Computed values

hexagonal Sn6Mn6Li (P6/mmm) / DFT-r2SCAN / largest atomic moment: 3.75 μB / magnetisation: 0.00 T / size of the spin polarisation at Fermi level: 0.0 % / lead of parallel spins over the best other order: -9 meV per magnetic atom
trigonal Al6Cr (P312) / DFT-r2SCAN / density: 3.35 g/cm³ / energy above competing phases: 47 meV/atom / cohesive energy: 3.64 eV/atom / states at Fermi level: 0.39 per eV per atom
OsSbP (P21/c) / DFT-r2SCAN / net moment: 0.00 μB per atom
triclinic Li2PdC2O6 (P-1) / DFT-HSE06 / calculated least direct gap: 3.98 eV / density: 3.16 g/cm³ / energy above competing phases: -4 meV/atom
orthorhombic barium cuprate (Pnma) / DFT-r2SCAN / density: 6.00 g/cm³ / cohesive energy: 4.73 eV/atom
orthorhombic potassium tetrafluoroargentate(II) (Cmce) / DFT-r2SCAN / volume: 17.9 Å³ per atom [measured: volume = 17.95 Å³/atom (200 K, diffraction)]
BeTi2O3 (Amm2), no spin / r2SCAN+U / energy of formation: -2.41 eV per atom
monoclinic Co3O5B (P2/m) / r2SCAN+U / volume: 9.2 Å³ per atom [measured: Co3O5B (Pbam): volume = 9.17 Å³/atom (diffraction)]
hexagonal GaIrHf (P-62m) / DFT-PBE / density: 14.36 g/cm³ / energy above competing phases: -130 meV/atom / cohesive energy: 6.28 eV/atom / states at Fermi level: 0.45 per eV per atom
elpasolite CrKCs2F6 / r2SCAN+U+rVV10 (remark: the magnetic order is undecided) / net moment: 0.30 μB per atom
hexagonal Sn2KP2 (P63/mmc) / DFT-r2SCAN / volume: 26.5 Å³ per atom
SrMnF6 (Fm-3m) / r2SCAN+U / energy of formation: -3.21 eV per atom